## Sr2LuTaO6 (C2/m)
DFT-r2SCAN results
remark: without LO-TO splitting
highest Γ-point phonon frequency: 822 cm⁻¹

## Al2NiCo (Fm-3m)
DFT-r2SCAN results
theoretical E_g: 0.00 eV

## L12 Ni3Ge, (221) slab, non-spin-polarized
DFT-PBE results
surface energy: 1.83 J m⁻²

## IrRh3Ba2 (R-3m)
DFT-PBEsol results
total magnetic moment per atom: 0.00 Bohr magnetons per atom

## LuSiCN (R-3m)
DFT-r2SCAN results
shear modulus G: 121 GPa
Young modulus: 294 GPa

## In2Ti5N4 (R-3m)
DFT-r2SCAN results
formation energy per atom: -1.46 eV per atom

## PtAcP (P2_13), (111) slab
DFT-r2SCAN results
remark: may be polar
surface energy: 1.10 J m⁻²

## CeBaN2 (P4/nmm)
BEEF-vdW results
ρ_calc: 5.91 g cm⁻³

## RhIn2 (Fddd)
DFT-PBEsol results
theoretical E_g: 0.00 eV

## Gd2RuPd (P4/mmm)
DFT-r2SCAN results
cell volume per atom: 20.9 A^3/atom

## BiGa3ZrHf (Cmcm), (010) slab
DFT-r2SCAN results
surface energy: 0.58 J m⁻²

## GaAs, doped with 10^19.65 cm⁻³ Be, grown at 850 °C with anion share 0.5
HSE (33% exact exchange) defect energies in mass action results
log10 of the hole concentration in cm⁻³: 19.65
dopant supersaturation: -0.189 eV

## LiBC3 (Pmm2), (010) slab
r2SCAN+rVV10 results
surface energy: 0.49 J m⁻²

## CoGdGe (Pnma), (010) slab
PET-MAD (on structures that it relaxed, not DFT) results
MLIP activation barrier E_a for NH3 dissociation from the gas phase at MLIP-optimized geometries: 0.00 eV
energy barrier for NH3(ads) dissociation from a machine learning force field (MLFF), with structures optimised by the same model: 0.70 eV

## Be2CaAs2 (I4/mmm)
r2SCAN+rVV10 results
cell volume per atom: 17.2 A^3/atom

## ScNiSn (Pnma)
DFT-r2SCAN results
cell volume per atom: 18.0 A^3/atom
observed: volume 18.03 Å³/atom (diffraction)